Calculated properties

Within PBEsol, a 2D slab of Sn3ZnO4 (+1.5% in-plane biaxial strain) is found to have a hole effective mass mh* harmonically averaged over directions of 3.930 mₑ, a strain-induced change in total energy of 3.485 meV per atom and an average in-plane stress (tensile positive) of 1.126 N/m.
Within PBE, Pb3ZrTi2O9 (P-3m1) is found to have a formation energy per atom of -2.36 eV/atom.
orthorhombic GeSc2Se2Te2 (Imm2) (-2% [001] uniaxial strain) was studied in PBE, where its length of lattice vector a equals 5.673 Å, its b-axis lattice constant equals 5.824 Å, its c lattice constant equals 11.15 Å, its calculated density equals 5.189 g/cm^3, its mean nearest-neighbour distance equals 2.704 Å and its shortest Te nearest-neighbour distance equals 2.825 Å.
orthorhombic BaSrSn (Imm2) was studied in PBE, where its calculated density equals 4.448 g/cm^3, its mean nearest-neighbour distance equals 3.518 Å, its length of lattice vector a equals 5.169 Å, its b-axis lattice constant equals 5.315 Å, its c lattice constant equals 18.68 Å and its average Sn-site bond length (9 nearest neighbors) equals 3.680 Å.
monoclinic W3Ge2Si4 (C2/m) (shear strain of +3% between the [001] and [010] directions) was studied in r2SCAN, where its electronic density of states near the Fermi level (within about 0.2 eV) equals 0.100 states/eV per atom.
Within r2SCAN, WC-type MoN (P-6m2) (ε_biax = +2.4% in the (0001) plane, all other strains zero) is found to have a mean nearest-neighbour distance of 2.209 Å, a shortest N nearest-neighbour distance of 2.209 Å and a maximum first-shell bond length around nitrogen of 2.209 Å.
tetragonal LuVS4 (I41/amd) was studied in PET-OMat-S+D3(BJ) (machine-learned potential), where its c44 equals 24.57 GPa, its Poisson's ratio (Hill) equals 0.347, its speed of sound (longitudinal, polycrystalline) equals 4.723 km s⁻¹, its polycrystalline transverse sound velocity equals 2.286 km s⁻¹ and its Debye temperature from elastic constants equals 270.9 K.
Within PBEsol, orthorhombic ZrSi3O8 (Immm) is found to have a hole effective mass mh* harmonically averaged over directions of 1.570 mₑ.
Within GLLB-SC, orthorhombic In4AlP5 (Imm2) (P = 8 GPa) is found to have a hole effective mass mh* harmonically averaged over directions of 0.271 mₑ.
trigonal RhCuAl (P3m1) was studied in PET-OMat-S (machine-learned potential), where its Hill-averaged shear modulus GH equals 59.43 GPa, its E_Hill equals 157.1 GPa, its c11 equals 236.8 GPa, its c12 equals 100.5 GPa, its c13 equals 91.01 GPa and its c33 equals 289.4 GPa.
Within PET-OMat-S (machine-learned potential), HfZrN (Cmmm) (+2% uniaxial strain along [010], other dimensions held) is found to have a lowest Γ-point phonon frequency excluding acoustic modes (imaginary reported as negative) of -87.27 cm-1.
orthorhombic Ga4P3As (Amm2) was studied in PBEsol, where its maximum first-shell bond length around phosphorus equals 2.379 Å.
Within PBEsol, tetragonal CsPbI2Br (P4/mmm) (P = 4 GPa) (remark: without LO-TO splitting) is found to have a top zone-centre optical mode of 169 cm-1.
Within PBE, rock-salt ZrO (Fm-3m) is found to have an atomic volume of 12.2 Å3/atom. Measurements on ZrO (Fm-3m) find a volume of 12.33 Å³/atom (diffraction).
tetragonal CaAu2Si2 (I4/mmm) (P = 6 GPa) was studied in PBEsol, where its calculated band gap Eg equals 0.00 eV.
Within PBE, monoclinic HgSiO3 (C2/m) is found to have a lowest Γ-point phonon frequency excluding acoustic modes (imaginary reported as negative) of -51.91 cm-1.
rhombohedral Ag4GaAl7 (R3m) was studied in MACE-MPA-0 (machine-learned potential), where its Hill-averaged shear modulus GH equals 17.38 GPa, its E_Hill equals 48.20 GPa, its c11 equals 102.5 GPa, its c12 equals 58.09 GPa, its c13 equals 52.19 GPa and its c33 equals 107.9 GPa.
Within PBEsol, θ-Ni2Si (P63/mmc) (at 10 GPa) is found to have an electronic density of states near the Fermi level (within about 0.2 eV) of 0.539 states/eV per atom.
Within PBE+U, rhombohedral BaAl2ZrO6 (R32) is found to have an effective mass of electrons of 0.97 mₑ.
Within RPBE, α-NiS (P63/mmc) (+2% biaxial strain in the (0001) plane, other dimensions held) is found to have a lowest Γ-point phonon frequency excluding acoustic modes (imaginary reported as negative) of 58.58 cm-1.
Within r2SCAN, cubic VPtSi (F-43m) is found to have a magnetic moment of 0.33 μB per atom.
monoclinic YNbO4 (P2/c) ((010)-plane biaxial strain: -0.75%) was studied in PBE, where its atomic volume equals 12.4 Å3/atom. In the lab, unstrained YNbO4 (C2/c) shows a volume of 12.22 Å³/atom (diffraction).
Within r2SCAN, rhombohedral Ru4GeSi3 (R3) (-0.75% [0001] uniaxial strain) is found to have an atomic volume of 13.3 Å3/atom.
Within GW (G0W0@PBEsol), HfZrO4 (P-4m2) (+2.25% shear strain between [110] and [001]) is found to have a calculated band gap Eg of 5.96 eV.